Simulation summary

BC<sub>3</sub>Ga<sub>4</sub>Zr<sub>8</sub> (space group R-3m) by GGA-PBEsol → cell volume per atom 17 Å3/atom
Ca2Cu2Ga (space group C2/c) by r²SCAN → cell volume per atom 20 Å3/atom
16H polytype of CdI<sub>2</sub> (space group P6<sub>3</sub>mc) by DFT-LDA → cell volume per atom 34 Å3/atom [experiment: volume 35.47 Å³/atom (diffraction)]
Mo<sub>4</sub>N<sub>8</sub>TiV<sub>2</sub>Zr (space group C2/m) by HSE → cell volume per atom 10 Å3/atom
Ba<sub>3</sub>Cu<sub>2</sub>O<sub>6</sub>Sr (space group C2) by r²SCAN → cell volume per atom 16 Å3/atom
B11 AuTi by r2SCAN+SOC → cell volume per atom 17 Å3/atom [experiment: AuTi (Pm-3m): volume 17.23 Å³/atom (diffraction)]
Ru<sub>5</sub>Si<sub>4</sub>Ti (space group P4/mmm) by PET-MAD-S 1.6 (machine-learned potential) → cell volume per atom 13 Å3/atom
ScTi2N2 (space group Immm) by GGA-PBEsol → cell volume per atom 12 Å3/atom
AuNb (space group P4/mmm) by GGA-PBEsol → cell volume per atom 17 Å3/atom
Mg4In3 (space group P63/m) by r²SCAN → cell volume per atom 23 Å3/atom
hexagonal Na<sub>3</sub>P (space group P6<sub>3</sub>/mmc) by DFT-LDA → cell volume per atom 22 Å3/atom [experiment: volume 23.32 Å³/atom (165 K, diffraction)]
Ti2TaAl9 (space group C2/m) by GGA-PBEsol → cell volume per atom 16 Å3/atom
BaCoLa<sub>2</sub> (space group P-3m1) by r2SCAN+rVV10 → cell volume per atom 36 Å3/atom
PtPd (space group P-6m2) by r²SCAN → cell volume per atom 15 Å3/atom
Ag<sub>2</sub>BaSrZn<sub>2</sub> (space group P-3m1) by r²SCAN → cell volume per atom 27 Å3/atom
MnRe5Cd2Ge4 (space group Cmmm) by r²SCAN (remark: not the ground state) → cell volume per atom 18 Å3/atom
TaMoSi (space group Pnma) by SevenNet-l3i5 (machine-learned potential) → cell volume per atom 16 Å3/atom
PbIn2O4 (space group Fd-3m) by HSE → cell volume per atom 15 Å3/atom
CsKMg<sub>2</sub>Sb<sub>2</sub> (space group P4mm) by BEEF-vdW → cell volume per atom 36 Å3/atom
CdHgMg<sub>2</sub>S<sub>3</sub>Se (space group Amm2) by r²SCAN → cell volume per atom 25 Å3/atom
Sn2Si3C2Ge3 (space group I-4m2) by MACE-MPA-0 (machine-learned potential) (remark: doubtful: it relaxed to a cell whose proportions differ from the given one's by over 8%) → cell volume per atom 19 Å3/atom
NaCl-type CCo by WC → cell volume per atom 8 Å3/atom
beta-BW by SevenNet-0 (machine-learned potential) → cell volume per atom 11 Å3/atom [experiment: BW (I41/amd): volume 10.27 Å³/atom (diffraction)]
Hf<sub>2</sub>MoSi<sub>2</sub> (space group P4/mbm) by PET-OMAD-S (machine-learned potential) → cell volume per atom 16 Å3/atom